Crystal	Space group	System	Functional	Result
CuGeSbTe	P-421m	-	r²SCAN+rVV10	shear modulus of elasticity 26 GPa; Young's modulus E 68 GPa
Al2TeSe2	Cc	aluminum-site magnesium (MgAl)	the study of a defect (r²SCAN+rVV10, against HSE06's band edges, with one trapped carrier's self-interaction removed)	defect formation energy for a midgap Fermi level, minimized over the allowed atomic chemical potentials -0.12 eV
NaAl7Ge	P4/nmm	-	r²SCAN+rVV10	ρ_calc 3.01 g/cm3; energy relative to the most stable decomposition products 37 meV atom⁻¹; cohesive energy 3.54 eV/atom; total DOS at the Fermi energy 0.31 per eV per atom
LaYI3Br3	R3	-	an estimate of Ce³⁺'s light (PBEsol ΔSCF and a learned potential's force constants)	estimated Ce³⁺ Stokes shift 0.15 eV; predicted full width at half maximum of each of the two Ce³⁺ emission sub-bands at room temperature 149 meV